Sn$_3$Ge$_6$Si$_{14}$P [No. 1] (distant dopant pair) was studied in DFT-HSE06, where its calculated maximum gap around the Fermi energy equals 0.619 eV and its calculated highest occupied to lowest unoccupied eigenvalue gap equals 0.000 eV.
Sn$_2$CoCu$_4$S$_7$ [No. 5] was studied in MS1 (remark: not the ground state; doubtful: it includes the strain energy of another functional's geometry), where its formation energy equals -0.33 eV/atom.
Within revTPSS, a neutral silicon vacancy (VSi) (next to 3 C) in ordered Si$_{3.5}$Ge$_{1.5}$C$_2$ [No. 146] (42-atom supercell, referenced to the pure elements) (remark: doubtful: it includes the strain energy of another functional's geometry) is found to have a defect formation energy of 2.53 eV.
Within HISS, the (11$\bar{2}$0) surface of Zn$_2$HgS$_2$Se [No. 160] (5.9 Å thick film) is found to have an EA of 3.65 eV.
The (010) surface of HgCsBrI$_2$ [No. 11] (10.1 Å thick film) was studied in DFT (LDA), where its EA equals 4.14 eV.
Within DFT-r2SCAN, neutral antisite niobium on the aluminum sublattice (NbAl) (site 2 of 2) in SnAl$_3$Nb$_{12}$ [No. 47] (32 atoms/cell) is found to have a mean radial displacement of the defect's first coordination shell (positive outward) of 0.041 Å and a maximum host-atom displacement of 0.079 Å.
Ni$_3$CoFe$_2$ [No. 164] was studied in MACE-MPA-0 (machine-learned potential), where its formation energy equals 0.02 eV/atom.
The (101) surface of NiZr$_4$P [No. 124] (8.1 Å thick film) was studied in GAM, where its work function Φ equals 3.31 eV.
Within DFT-PBEsol, the (100) surface of GaSb [No. 119] (5.5 Å thick film) is found to have a work function Φ of 4.43 eV. Measurements on GaSb (F-43m) find a work function of 4 eV (single crystal, (100) face, p-type).
Within DFT-r2SCAN, indium substituting for platinum (InPt) in AlCuPt$_2$ [No. 123] (1 out of 16) is found to have a density of electronic states g(E) within roughly 0.4 eV on either side of the Fermi level of 0.232 states/eV per atom.
c-Zr$_3$N$_4$ was studied in DFT-HSE06, where its volume per atom equals 10.9 Å^3/atom. As measured, it has a volume of 10.94 Å³/atom (diffraction).
Within DFT-PBEsol, Nb substituting for W in WMo5Co7 [R3m] (1 in 4) is found to have an a-axis lattice constant of 4.695 Å, a unit cell dimension c of 25.17 Å, an avg. dopant–NN distance (16 neighbors) of 2.778 Å and a change in average atomic volume of 0.275 %.